- antiperovskite Mn3InN: r2SCAN meta-GGA elastic constant C11 185 GPa, elastic constant C12 61.3 GPa, elastic constant C44 63.3 GPa
- BaCu2S2 [#164]: r2SCAN meta-GGA shortest Cu–S distance 2.38 Å, shortest Ba–S distance 3.10 Å
- Nb14RuIr [#65]: r2SCAN meta-GGA unscreened Drude plasma frequency ħω_p 6.06 eV, unscreened plasma energy (minimum over polarisation directions) 5.23 eV, lowest bulk plasmon energy 11.27 eV, −ε_1/ε_2 at 633 nm 0.35, solar absorptance α_s (opaque) 31 %, daylight transmittance of a 10 nm film 16 %
- MgZr5Sb3 [#193]: r2SCAN meta-GGA N_4d(E_F) of Zr in states/(eV·Zr atom) 0.73, N_5s(E_F) of Sb in states/(eV·Sb atom) 0.008, N_5p(E_F) of Sb in states/(eV·Sb atom) 0.10
- ZrPTe [P4/nmm]: r²SCAN+rVV10 formation enthalpy -1.09 eV/atom
- Rb2KOBr [#123]: r²SCAN+rVV10 shifted to the HSE06 gap static refractive index n(0) 1.66, optical permittivity ε_opt 2.76, index of refraction n for 589 nm light 1.71, Δn (long-wavelength limit) 0.023, optical birefringence at 589 nm 0.008, absorption threshold for vertical transitions at α = 1 μm⁻¹ 1.81 eV
- CsRe6S8Br3 [#14]: r2SCAN meta-GGA shortest Re–S distance 2.39 Å, shortest Re–Br distance 2.55 Å, shortest Cs–Br distance 3.82 Å
- Ti2Pd2Sn [R-3m]: r2SCAN meta-GGA intraband plasma frequency 2.79 eV, Fermi-surface rms average of v_F 3.25 ×10⁵ m/s, product of resistivity and mean free path 22.3 ×10⁻¹⁶ Ω m², lowest plasma frequency ω_p 2.32 eV, ω_p,max 2.99 eV, ρλ along the most favorable axis 19.9 ×10⁻¹⁶ Ω m²
- Cu2ZrBr6 [#148]: r²SCAN+rVV10 shifted to the HSE06 gap calculated absorption onset energy minus bandgap 0.23 eV, absorption threshold for vertical transitions at α = 10 μm⁻¹ 2.84 eV, linear absorption coefficient (direct transitions, 589 nm) 0.00 per μm, photovoltaic efficiency limit of a 0.5 μm film from direct optical transitions 6.8 %
- La2Rh5Ga4 [#69]: r2SCAN meta-GGA shortest Rh–Ga distance 2.44 Å, shortest La–Ga distance 3.27 Å
- X2-yttrium monosilicate: HSE06 hybrid DFT calculated energy band gap 6.51 eV [experiment: optical gap 6.69 eV (8 K)]
- epsilon-TiH2 [I4/mmm]: r2SCAN meta-GGA volume 7.1 A^3/atom [experiment: volume 7.25 Å³/atom (diffraction)]
- CsLiN2H4S2O6 [#2]: r2SCAN meta-GGA elastic constant C11 47.8 GPa, elastic constant C12 16.8 GPa, elastic constant C13 15.9 GPa, elastic constant C22 36.1 GPa, elastic constant C23 10.7 GPa, elastic constant C33 26.3 GPa
- Rb3CeAc2O6 [#12]: r²SCAN+U formation enthalpy -2.86 eV/atom
- NaLaFeO4 [#107]: HSE06 hybrid DFT calculated energy band gap 0.00 eV
- YSc2Au4Si4 [#71]: r2SCAN meta-GGA lightness in the CIE L*a*b* color space 77, colour parameter a* -1, b* coordinate in CIELAB colour space 3, CIE 1976 a,b chroma 3